First-principles data

Within r²SCAN, CuAgIr4 (space group Amm2) is found to have a V/N of 14.3 Å³ per atom.
Within GGA-PBEsol, TaWV2GeSi (space group Pm) is found to have an electronic DOS in a window of about ±0.4 eV centered on the Fermi energy of 0.578 states/eV per atom.
Mo2Ba3O9 (space group R-3m) was studied in GGA-PBEsol, where its isotropic shear modulus μ (Hill approximation) equals 58.24 GPa, its polycrystalline Young's modulus (Hill) equals 147.9 GPa, its elastic constant C11 equals 213.1 GPa, its elastic constant C12 equals 72.32 GPa and its elastic constant C13 equals 59.54 GPa.
Within HSE, MgGeZnSe3 (space group P3m1) is found to have a length of lattice vector a of 3.883 angstrom, a lattice parameter c of 9.468 angstrom, a crystal density of 5.363 g cm⁻³, an average nearest-neighbour interatomic distance of 2.722 angstrom, a smallest first-neighbour distance of magnesium of 2.738 angstrom and a longest Mg–neighbour distance in the first coordination sphere of 2.741 angstrom.
InAlTe2 (space group R-3m) was studied in r²SCAN (remark: doubtful), where its lattice parameter c equals 23.25 angstrom and its minimum distance from In to any other atom equals 3.340 angstrom.
Cr2B (space group I4/mcm) was studied in revTPSS, where its V/N equals 9.1 Å³ per atom. As measured, it has a volume of 9.67 Å³/atom (diffraction).
Within GGA-PBEsol, Ce2O2S (space group P-3m1) (+3% biaxial strain in the (0001) plane, other dimensions held) (remark: doubtful: the smearing may have much effect on the result) is found to have a magnetization M of 0.40 μB per atom.
Within HSE, B1 YN is found to have a length of lattice vector a of 4.877 angstrom, a crystal density of 5.892 g cm⁻³, an average nearest-neighbour interatomic distance of 2.439 angstrom, a smallest first-neighbour distance of yttrium of 2.439 angstrom and a longest Y–neighbour distance in the first coordination sphere of 2.439 angstrom. In experiments on it, a = 4.877 Å (diffraction) and the density is 5.89 g/cm³ (X-ray density).
Within SCAN+rVV10, TaTi2Se4Te2 (space group P3m1) (on the lattice of TaMo2Se4Te2) (remark: doubtful: the cell isn't fully relaxed) is found to have an electronic DOS in a window of about ±0.2 eV centered on the Fermi energy of 0.652 states/eV per atom.
Within rVV10, C9H5N (space group P-1) ((010) plane strained biaxially by +1.5%) (remark: doubtful: the cell may not be fully relaxed) is found to have a hole effective mass (harmonic mean over directions) of 3.040 m₀.
Within GGA-PBEsol, BiBa4O6 (space group R-3c) is found to have a V/N of 18.6 Å³ per atom.
chalcopyrite-type ZnSiP2 ((110) plane strained biaxially by -1.6%) was studied in HSE, where its length of lattice vector a equals 5.386 angstrom, its lattice parameter c equals 10.30 angstrom, its crystal density equals 3.456 g cm⁻³, its average nearest-neighbour interatomic distance equals 2.262 angstrom, its smallest first-neighbour distance of zinc equals 2.351 angstrom and its longest Zn–neighbour distance in the first coordination sphere equals 2.372 angstrom. When unstrained ZnSiP2 (I-42d) is measured, the density is 3.39 g/cm³ (X-ray). When unstrained ZnSiP2 (chalcopyrite, I-42d) is measured, a = 5.4, c = 10.441 Å (298 K).
In4Cu2Co (space group R-3m) was studied in AM05, where its magnetization M equals 0.11 μB per atom.
Within HSE, Ni2Mo3Ru3 (space group P4mm) is found to have an elastic constant C33 of 418.4 GPa, an elastic constant C44 of 160.9 GPa, a Poisson's ratio (Hill) of 0.287, a longitudinal sound speed in the polycrystalline material of 6.469 km/s, a v_t (polycrystal) of 3.537 km/s and a θ_D from elastic constants of 494.4 K.
SnPbO3 (space group Fd-3m) (external pressure of 2 GPa) was studied in HSE, where its V/N equals 14.7 Å³ per atom. Experiment gives SnPbO3 (Fd-3m) at ambient pressure a volume of 15.39 Å³/atom (diffraction).
TiAl2 (space group Cmmm) was studied in r²SCAN, where its V/N equals 15.7 Å³ per atom. Experimentally, TiAl2 (Cmmm) has a volume of 16.09 Å³/atom (diffraction).
C4H4Br2 (space group P-1) was studied in evGW0@r2SCAN, where its calculated E_g^dir equals 5.811 eV.
GaZnNO (space group Pca21) (uniaxial [100] strain of +3%) was studied in PET-OMat-S (machine-learned potential), where its V/N equals 12.3 Å³ per atom.
SrCsSb (space group P63/mmc) was studied in MACE-MPA-0 (machine-learned potential), where its elastic constant C44 equals 20.74 GPa, its Poisson's ratio (Hill) equals 0.232, its longitudinal sound speed in the polycrystalline material equals 3.094 km/s, its v_t (polycrystal) equals 1.827 km/s and its θ_D from elastic constants equals 177.6 K.
HfZr2S3Se3 (space group R3) was studied in r²SCAN, where its average electron effective mass equals 0.61 m₀.
Within PET-OMAD-S (machine-learned potential), CsGeTaS5 (space group P-1) (+2.4% biaxial strain in the (001) plane) is found to have a V/N of 26.8 Å³ per atom.
Within r²SCAN, AlZnLa (space group P63mc) (sheared by +3.38% between the [11-20] and [1-100] axes) (remark: doubtful: the average over energy may be far from the value at the Fermi level itself, and can even change the other way) is found to have an electronic DOS in a window of about ±0.2 eV centered on the Fermi energy of 0.148 states/eV per atom.
Within r²SCAN, VCoGe (space group Pnma) (-0.8% biaxial strain in the (001) plane) (remark: doubtful: the average over energy may be far from the value at the Fermi level itself, and can even change the other way) is found to have an electronic DOS in a window of about ±0.4 eV centered on the Fermi energy of 0.769 states/eV per atom.
In4HgSb4Te (space group R3m) (lattice parameters set to HgIn4As4Te values) was studied in HSE, where its calculated E_g^dir equals 1.053 eV.